Computed values

Ba2UO2(PO4)2 (space group C2/m)
functional: PBE
volume: 16.3 Å³/atom
measured: volume = 15.35 Å³/atom (293 K, diffraction)

Ni4Al3Si2 (space group No. 166)
functional: r2SCAN
volume: 12.3 Å³/atom

CuMg3NiO5 (space group No. 8)
functional: r²SCAN+U
volume: 9.3 Å³/atom

Ba3ZnAl2Si3 (space group P-62m)
functional: r2SCAN
volume: 27.6 Å³/atom

KMnOCl2 (space group No. 140)
functional: r²SCAN+U
volume: 19.5 Å³/atom

Cu2TcBr6 (space group No. 148)
functional: r²SCAN+rVV10
volume: 25.1 Å³/atom

BaCo2O4 (space group No. 40)
functional: r2SCAN
volume: 15.3 Å³/atom

Sr2La4Ni3O11 (space group Immm)
functional: r²SCAN+U
volume: 13.7 Å³/atom

Ni2FeOsO6 (space group No. 146)
functional: r²SCAN+U
volume: 10.2 Å³/atom

spinel Sn3N4 (space group Fd-3m)
functional: r2SCAN
volume: 13.2 Å³/atom

Mn2CoCuSb2 (space group No. 115)
functional: r2SCAN
volume: 17.4 Å³/atom

HfGeTe4 (space group Cmc21)
functional: PBE
volume: 32.0 Å³/atom
measured: volume = 29.03 Å³/atom (290 K, diffraction)